Computed values

formula	space group	method	remark	result	measured
Al2Ag4TiHf	P-6m2, No. 187	r2SCAN	-	ΔHf -0.01 eV/atom	-
TiHf2Ag	P4/mmm, No. 123	LDA	-	electronic density of states near the Fermi level (within about 0.2 eV) 0.844 states/eV per atom; average electron speed at the Fermi level 2.725 10⁵ m/s	-
CaNa2O2	P-3m1, No. 164	r2SCAN	-	isotropic average of the lattice thermal conductivity tensor at 300 K 7.114 W/m-K; lattice thermal conductivity perpendicular to the c axis at 300 K 7.719 W/m-K; lattice thermal conductivity in the c direction at 300 K 5.904 W/m-K; average κL at 300 K (isotopically pure) 7.141 W/m-K	-
In2Ga4PSb5	P3m1, No. 156	SG4	without LO-TO splitting	highest-frequency Γ mode without LO–TO splitting 334 cm⁻¹	-
MgAlAsO	Pca21	optPBE-vdW	-	calculated energy gap 1.17 eV	-
Ga4AgRu2	I4/mmm, No. 139	PBEsol	-	calculated energy gap 0.00 eV	-
SnSrNa2Br6	R3, No. 146	HSE06	-	calculated energy gap 4.26 eV	-
SnCoLa3	Pm-3m, No. 221	SevenNet-l3i5 (machine-learned potential)	-	softest optical mode frequency at q = 0 (negative if unstable) 37.69 cm⁻¹	-
Na2SnGeI6	R3	r2SCAN	-	bulk modulus B 7 GPa	-
Sc3Al3P2O6	C2/m	GW (G0W0 from HSE06)	-	calculated energy gap 3.02 eV	-
aluminum selenide	R-3m, No. 166	PET-OMat-S+D3(BJ) (machine-learned potential)	-	cell volume per atom 21.1 A^3/atom	Al2Se3 (Cc): volume 24.63 Å³/atom (diffraction)
GaIn2P3	I-4m2, No. 119	r2SCAN	-	a-axis length 4.059 Å; unit cell dimension c 17.35 Å; density 4.558 g/cm³; mean nearest-neighbor separation 2.470 Å; minimum first-shell distance around P 2.405 Å; longest P–neighbour distance in the first coordination sphere 2.541 Å	-